antifluorite Li2Te (Fm-3m): theory against experiment

Lattice constant a. In the lab it is 6.504 Å (antifluorite), 6.517 Å, 6.5 Å (fluorite, X-ray diffraction) and 6.51 Å (cF12). Calculations give 6.287 Å with HSE06+D3, 6.5 Å with r2SCAN, 6.441 Å with r2SCAN+D3, 6.534 Å with BEEF-vdW, 6.487 Å with PBE0, 6.458 Å with MS2, 6.474 Å with HSE06, 6.443 Å with HSEsol, 6.344 Å with LDA, 6.597 Å with revPBE, 6.517 Å with PBE, 6.447 Å with PBEsol, 6.274 Å with revPBE+D3 and 6.487 Å with r2SCAN+D4.

Volume. Experiment gives 22.93 Å³/atom (diffraction). Calculations give 22.75 Å³/atom with PBE0, 23 Å³/atom with PET-OMat-S (machine-learned potential), 22.54 Å³/atom with the RPA on the volume (on PBE's orbitals), 20.79 Å³/atom with PET-OMAD-S+D3(BJ) (machine-learned potential), 23.07 Å³/atom with PBE, 22.84 Å³/atom with PET-MAD-S 1.6 (machine-learned potential), 22.68 Å³/atom with r2SCAN+rVV10, 22.97 Å³/atom with vdW-DF-cx, 23.2 Å³/atom with optPBE-vdW, 21.28 Å³/atom with LDA, 22.33 Å³/atom with PBEsol, 20.58 Å³/atom with revPBE+D3, 22.3 Å³/atom with RPBE+D3 and 24.56 Å³/atom with vdW-DF.

Cohesive energy. In the lab it is 2.97 eV per atom (heats of formation). Calculations give 3.112 eV/atom with AFQMC on cohesion (with the RPA's size correction), 3.11 eV/atom with diffusion Monte Carlo, on the r2SCAN structure, 3 eV/atom with r2SCAN, 3.09 eV/atom with r2SCAN+rVV10, 3.12 eV/atom with AFQMC, on the r2SCAN structure, 3.1 eV/atom with diffusion Monte Carlo on cohesion (with LDA's fixed nodes) and 2.91 eV/atom with RPA, on the r2SCAN structure.